Band gap, by material and method

Na2In2GeSe6 (Cc)
- calculated, PBE0, on the r2SCAN+rVV10 structure: 3.07 eV
- calculated, r²SCAN: 1.87 eV
- calculated, HSE06: 2.39 eV
- calculated, PBE: 1.40 eV
- calculated, PBEsol: 1.34 eV
- calculated, LAK: 2.05 eV
- calculated, GLLB-SC, on the r2SCAN+rVV10 structure: 2.69 eV
- calculated, LDA: 1.26 eV
- lab: 2.47 eV (monoclinic)

eta2-CuAl
- calculated, BLYP: 0.00 eV
- calculated, r²SCAN: 0.00 eV
- calculated, LDA: 0.00 eV
- calculated, revPBE+D3(BJ): 0.00 eV
- calculated, PBE: 0.00 eV
- calculated, PBEsol: 0.00 eV
- calculated, rev-vdW-DF2: 0.00 eV
- calculated, r2SCANh: 0.00 eV
- lab: 0 eV (metallic, no gap)

Li2SrGeS4 (I-42m)
- calculated, r2SCAN0: 4.15 eV
- calculated, PBE: 2.07 eV
- calculated, PBEsol: 1.97 eV
- calculated, GW (G₀W₀@r2SCAN): 4.05 eV
- calculated, r²SCAN: 2.56 eV
- calculated, GW (G₀W₀@PBE): 3.66 eV
- calculated, HSE06: 3.24 eV
- calculated, LDA: 1.85 eV
- lab: 3.75 eV (tetragonal)

LaGaOS2 (Pbcm)
- calculated, PBEsol: 1.87 eV
- calculated, PBEsol+D3(BJ): 1.89 eV
- calculated, LDA: 2.04 eV
- calculated, HSE06: 3.04 eV
- calculated, BEEF-vdW: 1.85 eV
- calculated, r2SCAN+D3(BJ)-ATM: 2.33 eV
- calculated, HSE12s+SOC: 3.10 eV
- calculated, r²SCAN: 2.33 eV
- lab: 3.0 eV (diffuse reflectance)